DFT results

PBE+D3(BJ) run on Ca16SCl31 (#160) finished: lattice constant a = 16.75 Å, c lattice constant = 15.41 Å
LDA run on GaAl5N6 (#8) finished: lattice constant a = 11.34 Å, lattice constant b = 3.105 Å, c lattice constant = 7.335 Å
GGA-PBE run on Mg2Hg2Se3Te (#156), Bi_Te, 1/4 substitution finished: lattice constant a = 4.414 Å, c lattice constant = 14.55 Å, average distance from the impurity site to the 4 nearest atoms = 2.864 Å, ΔV_atom/V_atom = 0.554 %
GGA-PBEsol run on Sr2SbF (#123), O_F, dopant: O, 25% finished: lattice constant a = 5.154 Å, c lattice constant = 4.274 Å, average distance from the impurity site to the 4 nearest atoms = 2.403 Å, ΔV_atom/V_atom = -0.499 %
r²SCAN run on ordered In0.5Al0.5N (#8) finished: lattice constant a = 12.12 Å, lattice constant b = 3.306 Å, c lattice constant = 5.783 Å, density ρ = 5.496 g/cm^3, mean nearest-neighbor separation = 1.958 Å, β angle of the conventional unit cell = 117.7 deg
PBE+D3(BJ) run on MoVS2Se2 (P-6m2) finished: lattice constant a = 3.215 Å, c lattice constant = 12.02 Å
r²SCAN run on Y3C2I (P-3m1), P substituting for C, 1 in 8 finished: lattice constant a = 3.788 Å, c lattice constant = 10.42 Å, average distance from the impurity site to the 6 nearest atoms = 2.713 Å, ΔV_atom/V_atom = 2.735 %
GGA-PBE run on InGa3AlSb5 (Imm2) finished: lattice constant a = 4.469 Å, lattice constant b = 4.471 Å, c lattice constant = 31.38 Å
GGA-PBE run on CaAg (#63) finished: lattice constant a = 4.115 Å, lattice constant b = 11.41 Å, c lattice constant = 4.666 Å, density ρ = 4.484 g/cm^3, mean nearest-neighbor separation = 3.048 Å, minimum atomic pair distance r_min = 2.895 Å; vs experimental value: a = 4.058, b = 11.457, c = 4.654 Å (diffraction, on the paper's own axes)
GGA-PBEsol run on TaNbAl6 (C2/m), Hg substituting for Al (next to 8 Al, 3 Nb and 1 Ta), 1 in 18 finished: lattice constant a = 9.439 Å, lattice constant b = 3.835 Å, c lattice constant = 7.661 Å, average distance from the impurity site to the 12 nearest atoms = 2.853 Å, ΔV_atom/V_atom = 1.409 %
GGA-PBEsol run on Ba4Ti2PtO10 (#64) finished: lattice constant a = 5.743 Å, lattice constant b = 13.27 Å, c lattice constant = 13.04 Å; vs experimental value: a = 5.77, b = 13.33, c = 13.09 Å (on the paper's own axes)
GGA-PBE run on ScAl3N4 (Pmm2), Pb substituting for Al (site 2 of 2), 1 in 12 finished: lattice constant a = 3.248 Å, lattice constant b = 6.468 Å, c lattice constant = 4.598 Å, average distance from the impurity site to the 4 nearest atoms = 2.276 Å, ΔV_atom/V_atom = 4.222 %
GGA-PBEsol run on Ta2Mo2CN (#119), Ti_Mo, 1/10 substitution finished: lattice constant a = 4.333 Å, c lattice constant = 8.053 Å, average distance from the impurity site to the 3 nearest atoms = 2.113 Å, ΔV_atom/V_atom = 0.338 %
GGA-PBEsol run on Li (#229) finished: lattice constant a = 3.444 Å, density ρ = 0.564 g/cm^3, mean nearest-neighbor separation = 2.982 Å, mean separation ⟨d⟩ between lithium and its 8 closest neighbors = 2.982 Å; vs experimental value: a = 3.509 Å (bcc, 293 K), density = 0.53 g/cm³ (bcc, 293 K)
GGA-PBE run on SnGe3Si2N8 (#6), Al_Ge (site 2 of 3), 1/6 substitution finished: lattice constant a = 7.942 Å, lattice constant b = 3.103 Å, c lattice constant = 8.120 Å, average distance from the impurity site to the 4 nearest atoms = 1.840 Å, ΔV_atom/V_atom = 0.500 %
GGA-PBEsol run on ordered Sc0.6Al0.4N (#139) finished: lattice constant a = 3.075 Å, c lattice constant = 21.59 Å, density ρ = 4.211 g/cm^3, mean nearest-neighbor separation = 2.112 Å, minimum atomic pair distance r_min = 2.087 Å
GGA-PBE run on h-TiAl2 finished: lattice constant a = 3.934 Å, lattice constant b = 12.15 Å, c lattice constant = 4.006 Å, density ρ = 3.531 g/cm^3, mean nearest-neighbor separation = 2.732 Å, minimum atomic pair distance r_min = 2.717 Å; vs experimental value: a = 3.959, b = 12.094, c = 4.032 Å (diffraction, on the paper's own axes); TiAl2 (I41/amd): density = 3.512 g/cm³ (X-ray density)
GGA-PBEsol run on delafossite PdCoO2 finished: lattice constant a = 2.814 Å, c lattice constant = 17.68 Å, density ρ = 8.107 g/cm^3, mean nearest-neighbor separation = 1.911 Å, minimum atomic pair distance r_min = 1.884 Å; vs experimental value: a = 2.83, c = 17.73 Å (3R delafossite, 300 K)
GGA-PBEsol run on ordered Ge0.25Si0.75C (#156), In_Si (site 2 of 3), dopant: In, 8.33% finished: lattice constant a = 3.140 Å, c lattice constant = 10.35 Å, average distance from the impurity site to the 4 nearest atoms = 2.123 Å, ΔV_atom/V_atom = 3.042 %
GGA-PBEsol run on ordered ZnS0.5Se0.5 (#160), Mg_Zn (next to 3 S and 1 Se), 1/14 substitution finished: lattice constant a = 3.905 Å, c lattice constant = 19.13 Å, average distance from the impurity site to the 4 nearest atoms = 2.480 Å, ΔV_atom/V_atom = 1.245 %
GGA-PBE run on ordered Mg0.5Zn0.5O (#65), Al_Zn, in-plane biaxial strain of +1.6%, (001)-oriented ({001} in the tetragonal setting), 1 of 8 sites doped finished: lattice constant a = 7.994 Å, lattice constant b = 8.017 Å, c lattice constant = 3.251 Å, average distance from the impurity site to the 4 nearest atoms = 1.819 Å, ΔV_atom/V_atom = -0.075 %
GGA-PBEsol run on Hf2MoSiC4 (P3m1), B substituting for C (next to 1 Hf and 3 Mo), 1 in 16 finished: lattice constant a = 3.332 Å, c lattice constant = 11.28 Å, average distance from the impurity site to the 4 nearest atoms = 2.162 Å, ΔV_atom/V_atom = 0.796 %
GGA-PBEsol run on FePdNi (Imm2) finished: lattice constant a = 2.627 Å, lattice constant b = 3.501 Å, c lattice constant = 7.979 Å, density ρ = 9.998 g/cm^3, mean nearest-neighbor separation = 2.528 Å, minimum atomic pair distance r_min = 2.495 Å
r²SCAN run on AlB3N4 (#115) finished: lattice constant a = 2.671 Å, c lattice constant = 7.766 Å